DFT results

Ti2GaN (space group R-3m) by hybrid DFT (HSE06) → elastic Debye temperature 627.4 K
PbPo (space group F-43m) by PET-MAD-S 1.6 (machine-learned potential) → formation energy -0.10 eV per atom
Ca$_5$Sc$_3$ (space group Cmmm) by DFT-PBEsol → lowest optical phonon at the zone centre (negative if imaginary) 15.40 cm⁻¹
Ba$_3$Ge$_2$Si$_2$ (space group Immm), external pressure of 6 GPa by DFT (r2SCAN) → density of states within about 0.2 eV of the Fermi level 0.462 states/eV per atom
Ta2NbMo3 (space group I4/mmm), -1.5% biaxial strain in the (001) plane by DFT (r2SCAN) → volume 16.4 Å³ per atom
α-N (space group Pa-3), -3.6% uniaxial strain along [110] by HSE06+D3(BJ) → calculated band gap 9.33 eV [experimental value: N2 (Pa-3): optical gap 8.5 eV (film, 6 K, VUV absorption)]
MnSn$_3$O$_8$ (space group R$\bar{3}$m), constrained to the MnPt$_3$O$_8$ lattice by hybrid DFT (HSE06) → net magnetic moment 0.25 μB per atom
Fe$_3$Pd$_8$ (space group C2/m) by AM05 → net magnetic moment 1.07 μB per atom
NaCl-type InP, +0.8% [110] uniaxial strain by WC → density of states within about 0.2 eV of the Fermi level 0.550 states/eV per atom, mean Fermi velocity 7.329 10⁵ m/s
Cr$_2$Pt$_2$AgAu$_3$ (space group Fmmm) by DFT (LDA) → density of states within about 0.2 eV of the Fermi level 0.668 states/eV per atom, spin polarisation near the Fermi level 81.83 %, largest spin moment on one atom 3.503 μB
In5AlP5Sb (space group Pmm2) by DFT-PBEsol (remark: doubtful: the gap is so narrow that the bands may be inverted) → mean electron effective mass 0.05 electron masses
Sc$_2$Ti$_2$CrAl$_3$ (space group I$\bar{4}$m2) by PET-OMat-S (machine-learned potential) → formation energy -0.26 eV per atom
ordered Ta$_3$W$_{0.5}$Mo$_{0.5}$ (space group Cmmm) by EAM (force field) → energy relative to the I4/mmm order -0.579 meV/atom
Mo2P (space group I4/mcm) by rev-vdW-DF2 → volume 14.1 Å³ per atom
SnSi$_5$ (space group P$\bar{3}$m1) by DFT (r2SCAN) → density of states within about 0.4 eV of the Fermi level 0.184 states/eV per atom
CoNa5SeO2 (space group P4/mmm, No. 123) by DD-r2SCANH → largest spin moment on one atom 1.959 μB
ε-Ag$_3$Sn by rMS-RPBEl → calculated band gap 0.00 eV [experimental value: band gap 0 eV (a metal, no gap)]
SbAl$_4$BAs$_6$ (space group P3m1) by DFT-PBEsol → density of states within about 0.4 eV of the Fermi level 0.314 states/eV per atom
LaRhSiP (space group P4/nmm) by PET-OMat-S (machine-learned potential) → elastic constant C44 42.03 GPa, Poisson's ratio (Hill average) 0.255, longitudinal speed of sound in a polycrystal 5.290 km/s, transverse speed of sound in a polycrystal 3.034 km/s, elastic Debye temperature 369.4 K
Fe$_4$Co$_4$SiGe$_3$ (space group Cc) by HSE12s (remark: doubtful: it includes the strain energy of another functional's geometry) → energy relative to the Pm order -6.024 meV/atom
ordered Ba$_3$Mg$_{0.5}$Hg$_{0.5}$ (space group I4/mmm) by PET-OMat-S (machine-learned potential) → shear modulus (Hill average) 7.11 GPa, Young's modulus (Hill average) 17.45 GPa, elastic constant C11 19.29 GPa, elastic constant C12 7.25 GPa, elastic constant C13 6.46 GPa, elastic constant C33 17.41 GPa
CaTl$_2$MoWO$_8$ (space group R3m) by r2SCAN50 → calculated smallest direct gap 7.155 eV
Sn$_4$ZnSe$_2$Te$_3$ (space group R3m) by DFT (r2SCAN) → formation energy -0.31 eV per atom
In$_3$Al$_2$B$_2$N$_7$ (space group I4mm), external pressure of 3 GPa by DFT (r2SCAN) → lattice constant a 3.212 Å, lattice constant c 27.51 Å, density 6.061 g/cm³, mean distance to the nearest neighbour 1.776 Å, shortest distance from B to its first shell of neighbours 1.357 Å, longest distance from B to its first shell of neighbours 1.540 Å